| Compound | Space group | Case | expt. | Theory | Remark | Result |
|---|---|---|---|---|---|---|
| Pb4SSeTe2 | C2/m | - | - | GGA-PBE | doubtful | mean electron mass 0.14 m_e |
| GdLaPd4 | F-43m | - | - | PET-OMat-S (machine-learned potential) | - | energy of formation -0.80 eV/atom |
| YInN2 | P-3m1 | under 4 GPa pressure | - | GGA-PBEsol | - | hole mass (harmonic mean over directions) 0.427 m_e |
| marcasite-type RuP2 | - | uniaxial strain ∥ [100]: +2% | unstrained RuP2 (Pnnm): optical gap 0.8 eV (single crystal, 298 K, contains 0.85 wt% Sn from flux, optical absorption edge) | HSE06@PBE | - | theoretical band gap 0.84 eV |
| WN | P6_3/mmc | - | WN (phase not stated): Young's modulus 390 GPa (single crystal) | GGA-PBEsol | - | density of states within about 0.2 eV of the Fermi level 0.392 states/eV per atom; mean Fermi velocity 8.215 10⁵ m/s; shear modulus (Hill average) 252.0 GPa; Young's modulus (Hill average) 628.3 GPa; energy relative to the WC type structure -110.1 meV/atom; Poisson's ratio (Hill average) 0.247 |
| 8H-ZnS | P63mc | -1.2% biaxial strain in the (0001) plane | unstrained ZnS (hexagonal (C6v)): electron mass 0.28 m_e (single crystal) | r²SCAN | - | mean electron mass 0.20 m_e |
| ordered Cd0.5Hg0.5S0.5Te0.5 | R3m | - | - | PET-OMat-S (machine-learned potential) | - | volume 31.6 Å³/atom |
| CoNiB2 | Pmn2_1 | uniaxial strain ∥ [100]: -1.5% | - | GGA-PBE | - | theoretical band gap 0.00 eV |
| alpha-Bi2O3 | P2_1/c | -1.5% (010) biaxial strain | unstrained Bi2O3 (P21/c): volume 16.47 Å³/atom (diffraction) | GGA-PBEsol | - | volume 16.0 Å³/atom |
| Co8Zn5B4 | Cmmm | - | - | GGA-PBE | - | energy of formation -0.18 eV/atom |
| hexagonal La2O3 | P-3m1 | -4.5% biaxial strain in the (11-20) plane | unstrained La2O3 (Ia-3): volume 18.62 Å³/atom (diffraction) | MACE-MPA-0 (machine-learned potential) | - | volume 15.8 Å³/atom |
| Sr2AlNbO6 | P4/mmm | - | - | GGA-PBEsol | - | energy of formation -3.06 eV/atom |
| fluorite-type PbF2 | - | -1.5% (111) biaxial strain | unstrained PbF2 (CaF2 type, Fm-3m): band gap 5.0 eV (approximate) | LAK | - | theoretical smallest direct gap 5.172 eV |
| GaAl2PAs2 | P3m1 | +1.5% uniaxial strain along [0001] | - | r²SCAN | - | hole mass (harmonic mean over directions) 0.220 m_e; energy relative to the unstrained cell 2.241 meV/atom; uniaxial stress, positive in tension 2.185 GPa |
| Ba2PbSnO6 | P4/mmm | - | - | GGA-PBE | doubtful | density of states within about 0.2 eV of the Fermi level 0.048 states/eV per atom |
| HfCo6Ge4Si2 | P-6m2 | +2% (11-20) biaxial strain, out-of-plane dimension fixed | - | GGA-PBEsol | - | theoretical band gap 0.00 eV |
| fluorite-type SiO2 | Fm-3m | - | SiO2 (amorphous, fused silica): band gap 9.0 eV (298 K) | GGA-PBEsol | - | theoretical band gap 1.61 eV |
| CaMnSi | P4/nmm | uniaxial strain ∥ [001]: -0.75% | unstrained CaMnSi (P4/nmm): ordered moment 3.27 μB (powder, for Mn, neutron diffraction) | r²SCAN | - | density of states within about 0.2 eV of the Fermi level 0.688 states/eV per atom; spin polarisation near the Fermi level -43.94 %; largest spin moment on one atom 2.623 μB |
| SnPtS4 | C2/m | +3% biaxial strain in the (001) plane, other dimensions held | - | PBE+D3(BJ) | - | theoretical smallest direct gap 1.170 eV |
| HfTi2N2O | I4mm | - | - | MACE-MPA-0 (machine-learned potential) | - | bulk modulus 252 GPa |
| BAlSb2 | R3m | +1% biaxial strain in the (0001) plane | - | GGA-PBE | - | lattice constant a 4.088 Å; lattice constant c 20.33 Å; density 4.761 g/cm³; mean distance to the nearest neighbour 2.414 Å; shortest distance from Al to its first shell of neighbours 2.596 Å; longest distance from Al to its first shell of neighbours 2.696 Å |
| B2NP | P3m1 | - | - | r²SCAN | - | volume 8.8 Å³/atom |
| Hf2TiRuN4 | Pmmm | - | - | GGA-PBE | - | elastic Debye temperature 464.6 K |
| SrCoO3 | Pm-3m | cell parameters taken from SrSnO3 | unstrained SrCoO3 (cubic perovskite, Pm-3m): saturation moment per atom 0.5 μB | GGA-PBEsol | - | net moment 0.65 μB/atom |